How well do first-principles methods describe rock-salt USb?

Volume
- lab: 29.85 Å³/atom (diffraction)
- calculated, HSE06 hybrid DFT: 32.54 Å³/atom
- calculated, PET-OMat-S (machine-learned potential): 30.05 Å³/atom
- calculated, MACE-MPA-0 (machine-learned potential): 29.85 Å³/atom
- calculated, r2SCAN-L: 32.06 Å³/atom
- calculated, r2SCAN meta-GGA: 32.09 Å³/atom
- calculated, DFT-LDA: 27.55 Å³/atom
- calculated, HISS: 33.37 Å³/atom
- calculated, rVV10: 31.41 Å³/atom
- calculated, DFT (PBEsol): 28.26 Å³/atom
- calculated, SevenNet-l3i5 (machine-learned potential): 29.8 Å³/atom
- calculated, optB86b-vdW: 28.93 Å³/atom
- calculated, MS0: 28.28 Å³/atom

Bulk modulus
- lab: 62 GPa (6-coordinated)
- lab: 72.7 GPa (X-ray powder diffraction in a diamond-anvil cell)
- lab: 73 GPa
- calculated, SevenNet-l3i5 (machine-learned potential): 68.74 GPa
- calculated, DFT-LDA: 84.49 GPa

Band gap
- lab: 0 eV (NaCl type, metallic, no gap)
- calculated, HSE06 hybrid DFT: 0.00 eV
- calculated, PBEsol+SOC: 0.00 eV
- calculated, MS0: 0.00 eV
- calculated, r2SCAN meta-GGA: 0.00 eV
- calculated, rMS-RPBEl: 0.00 eV
- calculated, rVV10: 0.00 eV
- calculated, HISS: 0.00 eV
- calculated, DFT (PBEsol): 0.00 eV
- calculated, optB86b-vdW: 0.00 eV
- calculated, AM05+SOC: 0.00 eV
- calculated, TASK: 0.00 eV
- calculated, DFT-LDA: 0.00 eV
- calculated, TM: 0.00 eV
- calculated, r2SCAN-L: 0.00 eV